DFT results

At the PBEsol level, orthorhombic W2CdMgO6 (No. 31) (biaxially strained by -2.4% in the (010) plane) (remark: doubtful: the average over energy may be far from the value at the Fermi level itself, and can even change the other way) shows an average DOS within approximately ±0.4 eV of the Fermi level of 0.356 states/eV per atom.

According to PET-OMAD-S (machine-learned potential), sphalerite ZnTe (-0.8% strain applied along the [001] axis) has a mean atomic volume of 28.0 A^3/atom. Experimentally, unstrained ZnTe (F-43m) has a volume of 28.22 Å³/atom (diffraction).

At the PBEsol level, orthorhombic NiFe7B4 (No. 38) (10 GPa) shows a net magnetization of 1.02 Bohr magnetons per atom.

According to PET-OMAD-S+D3(BJ) (machine-learned potential), GaAlO3 (Cm) (+2% biaxial strain in the (001) plane) has a strain energy of 8.605 meV/atom and a mean in-plane normal stress in the tension-positive convention of 6.804 GPa.